DFT (r2SCAN) run on CaCu5-type lanthanum pentanickel, (112̄0) surface finished: surface energy = 1.90 J/m²
DFT (r2SCAN) run on Y3RuO7 [C2221] finished: bulk modulus B = 148 GPa
r²SCAN+U run on triclinic Cu₃Ge₂Nb₂O₁₂ [#2] (remark: the magnetic order is undecided) finished: magnetic moment = 0.00 μB/atom
r²SCAN+rVV10 run on monoclinic Mg₃₄SiTe₃₆ [#6] finished: bulk modulus B = 36 GPa
r²SCAN+rVV10 run on rhombohedral SnGeO₃ [#148] finished: crystal density = 5.44 g/cm³, decomposition energy ΔE_d (compound minus competing phases) = 22 meV per atom, cohesive energy of the solid = 4.94 eV atom⁻¹
hybrid DFT (HSE06) run on rhombohedral LaInTe₂ [#166] finished: calculated E_g = 0.58 eV
DFT (r2SCAN) run on monoclinic Ta₄Ni₃Os₃Rh₂ [#6], (211̄) surface, spin-paired calculation finished: surface energy = 2.86 J/m²
r²SCANh run on orthorhombic silver antimonate [#34] finished: formation energy per atom = -1.11 eV atom⁻¹
r²SCAN+rVV10 run on NaB3As [P-3m1] finished: magnetic moment = 0.00 μB/atom
hybrid DFT (HSE06) run on Sr5CuV3O13 [P63/m] finished: calculated E_g = 3.75 eV
r²SCAN+U run on orthorhombic VP₂O₇ [#24] finished: atomic volume = 12.9 Å3/atom; vs experiment: VP2O7 (P21): volume 12.38 Å³/atom (diffraction)
DFT (r2SCAN) run on cubic Au₃In₇ [#229] finished: atomic volume = 23.7 Å3/atom
DFT (r2SCAN) run on RhAl [P213] finished: current spin polarization (I_maj − I_min)/(I_maj + I_min) = 0.00 %, smallest unscreened plasma frequency for any polarisation direction = 1.36 eV, free-carrier plasma frequency along the direction where it is highest = 1.36 eV, electron mean free path–resistivity product λρ_0 = 96.5 10⁻¹⁶ Ω m², ρλ along the best axis = 96.5 10⁻¹⁶ Ω m², ρλ figure of merit along the least favorable axis = 96.5 10⁻¹⁶ Ω m²
DFT (r2SCAN) run on orthorhombic Y₂ZrO₅ [#62] finished: formation energy per atom = -3.82 eV atom⁻¹
r²SCAN+rVV10 run on Rb3Li3Zn3TeS5 [Imm2] finished: bulk modulus B = 33 GPa
hybrid DFT (HSE06) run on Cr3Al2C [P4132] finished: crystal density = 4.79 g/cm³, decomposition energy ΔE_d (compound minus competing phases) = 192 meV per atom
DFT (r2SCAN) run on cubic PtCu₇ [#225] finished: atomic volume = 12.0 Å3/atom
DFT (r2SCAN) run on D019 Ni₃In finished: highest magnetic moment on any atom = 0.43 μ_B, volume magnetization μ_0M = 0.00 T, unsigned degree of spin polarisation at E_F = 0.00 %, lowest energy among non-FM spin configurations, referenced to FM = -5 meV per magnetic atom
r²SCAN+rVV10 run on TiAl3-type Pd₃In finished: crystal density = 11.43 g/cm³, cohesive energy of the solid = 4.50 eV atom⁻¹, density of states at the Fermi level = 0.336 per eV per atom
DFT (r2SCAN) run on orthorhombic SrCu₂SiSe₄ [#23], (010) surface finished: surface energy = 0.24 J/m²
DFT-PBEsol run on trigonal Hf₃TaWSi₃N [#162], (112̄0) surface finished: workfunction = 4.42 eV
DFT (r2SCAN) run on orthorhombic CdBe₂Se₃ [#43] finished: formation energy per atom = -0.83 eV atom⁻¹
the study of doping limits (r²SCAN, against HSE06's band edges) run on monoclinic K₂Zn₂ZrS₅ [#12] finished: n-type dopability limit below the conduction-band minimum (CBM) = -0.40 eV
DFT (r2SCAN) run on trigonal Sc₆Ge₃N₈ [#164], spin-paired calculation finished: formation energy per atom = -1.39 eV atom⁻¹
hybrid DFT (HSE06) run on tetragonal yttrium disilicate [#92] finished: magnetic moment = 0.00 μB/atom
DFT (r2SCAN) run on monoclinic NaBa₄Lu₃H₆O₆ [#14] finished: crystal density = 6.13 g/cm³, decomposition energy ΔE_d (compound minus competing phases) = 27 meV per atom, cohesive energy of the solid = 4.79 eV atom⁻¹
r²SCAN+rVV10 run on orthorhombic Ta₂Co₂GaSb [#26] (remark: the magnetic order is undecided) finished: highest magnetic moment on any atom = 1.03 μ_B, volume magnetization μ_0M = 0.25 T, unsigned degree of spin polarisation at E_F = 11 %, lowest energy among non-FM spin configurations, referenced to FM = 2 meV per magnetic atom
HSE06, as a correction to r²SCAN+rVV10 run on monoclinic AlWO₄ [#12], (110) surface, against: TiO2 finished: HSE06 ionisation potential (IP) = 6.53 eV, HSE06 electron affinity = 4.18 eV
r²SCAN+U run on monoclinic MgMnV₂O₈ [#12] finished: bulk modulus B = 90 GPa
DFT (r2SCAN) run on Rh2InPb3 [Fmm2] finished: calculated E_g = 0.00 eV
DFT (r2SCAN) run on tetragonal Ag₃SnGe₄P₆ [#121], (111) surface (remark: may be polar) finished: surface energy = 0.82 J/m²
DFT (r2SCAN) run on Pd2Cu5Hg2 [Cmmm], (010) surface finished: workfunction = 4.24 eV